{"compound": "rhombohedral OSc2Si", "space_group": "R-3m", "method": "PBEsol", "formation energy [eV per atom]": -1.81}
{"compound": "Co4Pd3Ni3", "space_group": "P3m1", "method": "PBEsol", "lattice parameter a [Å]": 2.582, "cell length c [Å]": 20.57, "ρ_calc [g cm⁻³]": 10.22, "avg. NN distance r_NN [Å]": 2.468, "shortest bond length from Co to its first coordination sphere [Å]": 2.403, "maximum distance from Co to its first-shell neighbors [Å]": 2.611}
{"compound": "orthorhombic NdNi4Si", "space_group": "Cmmm", "method": "MS-PBEl", "electronic density of states near the Fermi level (within about 0.2 eV) [states/eV per atom]": 0.618, "near-E_F spin polarization [%]": 8.09, "maximum local spin moment [μB]": 2.719}
{"compound": "triclinic C2Ca", "space_group": "P-1", "method": "PBEsol", "atomic volume [A^3/atom]": 15.4, "experimental value": "volume = 16.32 Å³/atom (diffraction)"}
{"compound": "rhombohedral C3Si2", "space_group": "R3m", "system": "at a pressure of 2 GPa", "method": "PBEsol", "electronic density of states near the Fermi level (within about 0.2 eV) [states/eV per atom]": 0.104}
{"compound": "cubic GeNSc3", "space_group": "Pm-3m", "system": "at a pressure of 12 GPa", "method": "r²SCAN+SOC", "atomic volume [A^3/atom]": 15.1}
{"compound": "cubic RuTi15", "space_group": "Pm-3m", "method": "PBEsol+DMFT", "max. long-lived d moment (PM state) [μB]": 0.360, "largest instantaneous d-shell moment m_inst [μB]": 1.734, "quasiparticle mass enhancement 1/Z": 1.249}
{"compound": "rhombohedral CoTa2W", "space_group": "R-3m", "method": "EAM (force field)", "remark": "without LO-TO splitting", "maximum zone-center phonon frequency (no LO-TO splitting) [cm^-1]": 235}